First-principles data

We ran PBEsol on BaGeO<sub>3</sub> in No. 38 (remark: doubtful) and found that its theoretical band gap E<sub>g</sub> is 0.89 eV.
We ran PET-OMat-S (machine-learned potential) on an ultrathin sheet of TaVSe<sub>2</sub>S<sub>2</sub> and found that its formation energy per atom is -0.86 eV per atom.
We ran PBE on ordered MgSn<sub>0.5</sub>Ge<sub>0.5</sub>O<sub>3</sub> in No. 146 and found that its volumetric mass density is 5.137 g/cm³, its average nearest-neighbour interatomic distance is 1.978 Å, its lattice parameter along the a axis is 5.180 Å, its unit cell dimension c is 14.02 Å and its average of the 6 shortest interatomic distances from the Sn site is 2.097 Å.
We ran rSCAN on ordered PbS<sub>0.5</sub>Se<sub>0.5</sub> in No. 123 (remark: doubtful: it includes the strain energy of another functional's geometry) and found that its formation energy per atom is -0.68 eV per atom.
When ScIn<sub>3</sub>B<sub>3</sub> in No. 160 (+3% biaxial strain in the (0001) plane) is calculated with revPBE, the N(E) within ~0.2 eV of E<sub>F</sub> is 0.384 states/eV per atom.
We ran rVV10 on GeSb<sub>2</sub>Se<sub>4</sub> in No. 119 and found that its formation energy per atom is -0.15 eV per atom.
We ran PBE on orthorhombic La<sub>2</sub>Ti<sub>2</sub>O<sub>7</sub> in No. 36 (-0.75% biaxial strain in the (001) plane) and found that its electron effective mass m* is 2.13 m_e.
We ran LAK on W<sub>2</sub>MoSi<sub>6</sub> in No. 71 and found that its N(E) within ~0.2 eV of E<sub>F</sub> is 0.065 states/eV per atom.
We ran LDA on CrNbS<sub>2</sub>Se<sub>2</sub> in No. 156 (on the lattice of CrVS2Se2) (remark: doubtful) and found that its N(E) within ~0.2 eV of E<sub>F</sub> is 0.535 states/eV per atom.
We ran LDA on WZrS<sub>3</sub>Te in No. 187 (remark: doubtful: it includes the strain energy of another functional's geometry) and found that its formation energy per atom is -0.95 eV per atom.
When Zr<sub>4</sub>Cr<sub>4</sub>Si<sub>5</sub>P<sub>2</sub> in No. 139 is calculated with PBE, the theoretical lowest unoccupied minus highest occupied band energy on the Brillouin-zone sampling grid (can exceed the band gap, 0 if smaller than 0.1 eV) is 0.00 eV.
When TaCr2 in P63/mmc (at 20 GPa) is calculated with PBE, the N(E) within ~0.4 eV of E<sub>F</sub> is 0.913 states/eV per atom.
We ran PW91 on Au<sub>2</sub>BiAsO<sub>8</sub> in No. 5 and found that its electron effective mass m* is 1.44 m_e.
When AgCd2AlTe4 in Amm2 is calculated with MACE-MPA-0 (machine-learned potential), the modulus of rigidity (Hill average) is 11.59 GPa, the aggregate Young's modulus Y (VRH) is 31.34 GPa, the frequency of the highest optical mode at Γ in the computed cell is 287.3 cm^-1, the configurational energy (Pmm2 ordering taken as zero) is -13.99 meV per atom, the Poisson's ratio (Hill) is 0.352 and the polycrystalline longitudinal sound velocity is 3.113 km/s.
We ran PBE on CuSbOS in No. 160 (at 2 GPa) and found that its lattice parameter along the a axis is 3.884 Å, its unit cell dimension c is 15.80 Å, its volumetric mass density is 5.632 g/cm³, its average nearest-neighbour interatomic distance is 2.257 Å, its d<sub>min</sub>(S–first shell) is 2.271 Å and its maximum distance from S to its first-shell neighbors is 2.476 Å.
When Al<sub>5</sub>BN<sub>6</sub> in No. 146 (-0.5% biaxial strain in the (0001) plane) is calculated with PBEsol, the lattice parameter along the a axis is 5.218 Å, the unit cell dimension c is 14.56 Å, the volumetric mass density is 3.333 g/cm³, the average nearest-neighbour interatomic distance is 1.756 Å, the d<sub>min</sub>(Al–first shell) is 1.824 Å and the maximum distance from Al to its first-shell neighbors is 1.933 Å.
We ran PBE on ZrWTe<sub>8</sub> in No. 89 and found that its N(E) within ~0.2 eV of E<sub>F</sub> is 0.285 states/eV per atom.
As measured, unstrained Zn3InGaO6 (R-3m) has an electron mass of 0.2 m_e (Seebeck coefficient against carrier density). We ran LDA on Zn<sub>3</sub>InGaO<sub>6</sub> in No. 160 (+2.4% biaxial strain in the (0001) plane) and found that its electron effective mass m* is 0.19 m_e.
When ordered SrHf<sub>0.5</sub>Ti<sub>0.5</sub>O<sub>3</sub> in No. 38 (-2.4% biaxial strain in the (010) plane, other dimensions held) is calculated with SevenNet-0 (machine-learned potential), the strain energy is 16.89 meV per atom and the average in-plane normal stress (+ tensile, − compressive) is -9.008 GPa.
We ran r2SCAN on Li<sub>2</sub>Ni<sub>3</sub>O<sub>3</sub>F<sub>2</sub> in No. 139 and found that its theoretical lowest unoccupied minus highest occupied band energy on the Brillouin-zone sampling grid (can exceed the band gap, 0 if smaller than 0.1 eV) is 2.34 eV.
We ran r²SCAN+SOC on HgGeSb<sub>2</sub> in No. 160 (-0.8% uniaxial strain along [0001]) and found that its theoretical band gap E<sub>g</sub> is 0.00 eV.
We ran PET-OMat-S (machine-learned potential) on LiPt3B in P6/mmm and found that its formation energy per atom is -0.50 eV per atom.
We ran PET-MAD-S 1.6 (machine-learned potential) on Ba<sub>2</sub>OI<sub>2</sub> in No. 72 (-2.25% biaxial strain in the (001) plane) and found that its strain energy is 5.972 meV per atom and its average in-plane normal stress (+ tensile, − compressive) is -1.253 GPa.
We ran MACE-MPA-0+D3(BJ) (machine-learned potential) on Sn<sub>3</sub>ZnO<sub>4</sub> in No. 25 (+3% biaxial strain in the (001) plane) and found that its V/N is 18.5 Å^3/atom.
We ran PBE on CaAgZn<sub>2</sub> in No. 225 and found that its V/N is 18.9 Å^3/atom.
We ran SCAN on ScGa2AlO6 in Cm and found that its electron effective mass m* is 0.36 m_e.
We ran PBE on HfZrO4 in Pc (+1.5% biaxial strain in the (100) plane) and found that its V/N is 12.1 Å^3/atom.
When KLaSn<sub>2</sub>O<sub>6</sub> in No. 123 (started as Cm) is calculated with MACE-MPA-0+D3(BJ) (machine-learned potential), the formation energy per atom is -2.39 eV per atom.
We ran PBEsol on TiTa<sub>2</sub>NbC<sub>4</sub> in No. 12 (-1% uniaxial strain along [100]) and found that its V/N is 10.7 Å^3/atom.
We ran PBEsol on Be<sub>12</sub>Pt in No. 139 (+2.25% uniaxial strain along [001]) and found that its N(E) within ~0.4 eV of E<sub>F</sub> is 0.155 states/eV per atom.
When CrW in No. 65 is calculated with PBE, the N(E) within ~0.2 eV of E<sub>F</sub> is 0.697 states/eV per atom, the average v<sub>F</sub> is 5.205 10⁵ m/s, the modulus of rigidity (Hill average) is 130.5 GPa, the aggregate Young's modulus Y (VRH) is 337.8 GPa, the Poisson's ratio (Hill) is 0.294 and the polycrystalline longitudinal sound velocity is 5.673 km/s.
We ran SevenNet-l3i5+D3(BJ) (machine-learned potential) on TaNbO<sub>5</sub> in No. 25 (+2% biaxial strain in the (001) plane) and found that its V/N is 13.0 Å^3/atom.